[DFT-r2SCAN] U₃O₈(OH)₂ (P1̄): volume = 14.4 Å³ per atom [lab value: volume = 14.16 Å³/atom (diffraction)]
[DFT-r2SCAN] YCoC (P4₂/mmc): energy of formation = -0.37 eV per atom
[DFT-r2SCAN] CaZrMn₄Si₄ (P4/mmm): density = 5.03 g/cm³, energy above competing phases = 45 meV/atom, cohesive energy = 4.45 eV/atom, states at Fermi level = 0.36 per eV per atom
[spin-polarised G0W0@HSE06 (with r2SCAN+U's spin-orbit coupling added)] RbV₄O₈ (C2/m), start: HSE06: band gap by G0W0 from HSE06 with spin-orbit coupling = 1.50 eV, splitting of the conduction edge between the spins by G0W0 from HSE06 with spin-orbit coupling = 0.64 eV, margin from the conduction edge up to the lowest empty d level by G0W0 from HSE06 with spin-orbit coupling = 0.00 eV
[DFT-r2SCAN] CaSn(BO3)2 (R-3), (01-12) surface: ionization potential = 7.69 eV
[r2SCAN+rVV10] Ga₄SnSb₂Se (102) surface (I4̄2m): ionization potential = 4.83 eV
[DFT-r2SCAN] FeZn (P4/mmm): energy of formation = -0.01 eV per atom
[DFT-r2SCAN] AuSb (Fm-3m): relative energy of the zinc-blende form = 171 meV per atom
[DFT-HSE06] SrAl₂S₄ (Cccm): theoretical band gap = 5.00 eV
[DFT-r2SCAN] NbCu₂ (P6/mmm): net moment = 0.00 μB per atom
[DFT-r2SCAN] Zr5Rh (Cmcm), (100) surface: surface energy = 1.74 J/m²
[r2SCAN+U] TbMnO₃ (Pnma) (remark: 4f moments left out): net moment = 0.80 μB per atom
[DFT-r2SCAN] NbAu (Pmmn): shear modulus = 59 GPa, Young's modulus = 161 GPa
[r2SCAN+rVV10] TbCrSe₃ (Pnma): bulk modulus = 85 GPa
[DFT-r2SCAN] Sc₄NiAg₃ (P4/mmm) (remark: the crystal is unstable): energy given off on taking up H2 = 2.20 eV per molecule
[DFT-r2SCAN] CaCdGe (P6̄2m): net moment = 0.00 μB per atom